Computed values

PET-MAD-S 1.6 (machine-learned potential) predicts that BaZrSb6 (C2/m) (remark: without LO-TO splitting) has a highest-frequency Γ mode without LO–TO splitting of 185 cm⁻¹.
GGA-PBEsol gives ZnBi2SnO6 (R3) (remark: without LO-TO splitting) a highest-frequency Γ mode without LO–TO splitting of 608 cm⁻¹.
GFN1-xTB (tight binding) gives Pb4SSe2Te (Pmm2) (remark: without LO-TO splitting) a highest-frequency Γ mode without LO–TO splitting of 249 cm⁻¹.
GGA-PBE gives SrHF (F-43m) (remark: doubtful; without LO-TO splitting) a highest-frequency Γ mode without LO–TO splitting of 793 cm⁻¹.
PBE+D3(BJ) predicts that MoSeTe (P-6m2) (-1% (0001) biaxial strain) (remark: without LO-TO splitting) has a highest-frequency Γ mode without LO–TO splitting of 340 cm⁻¹.
r2SCAN meta-GGA gives hexagonal ReB2 (P63/mmc) (uniaxially strained by -1% along [1-100]) (remark: without LO-TO splitting) a highest-frequency Γ mode without LO–TO splitting of 803 cm⁻¹.
GGA-PBE gives InGaAl2P4 (P-4m2) (remark: without LO-TO splitting) a highest-frequency Γ mode without LO–TO splitting of 443 cm⁻¹.
MACE-MPA-0 (machine-learned potential) predicts that Al2NP (R3m) (remark: without LO-TO splitting) has a highest-frequency Γ mode without LO–TO splitting of 638 cm⁻¹.
When unstrained LiCoO2 (rhombohedral layered, R-3m) is measured, the highest zone-centre phonon is 595 cm⁻¹ (Raman spectroscopy). PET-MAD-S 1.6 (machine-learned potential) predicts that O3-LiCoO2 ((11-20) biaxial strain, ε_∥ = -1.5%, ε_⊥ = 0) (remark: without LO-TO splitting) has a highest-frequency Γ mode without LO–TO splitting of 607 cm⁻¹.
MACE-MPA-0 (machine-learned potential) gives RbYSn2O6 (I-42m) (remark: without LO-TO splitting) a highest-frequency Γ mode without LO–TO splitting of 683 cm⁻¹.
GGA-PBEsol predicts that CuAu-ordered GaP0.5As0.5 (remark: without LO-TO splitting) has a highest-frequency Γ mode without LO–TO splitting of 344 cm⁻¹.
In the lab, unstrained Te (P3221) shows a highest zone-centre phonon of 141 cm⁻¹ (Raman at room temperature). GGA-PBEsol predicts that trigonal Te (+0.75% (10-10) biaxial strain) (remark: without LO-TO splitting) has a highest-frequency Γ mode without LO–TO splitting of 133 cm⁻¹.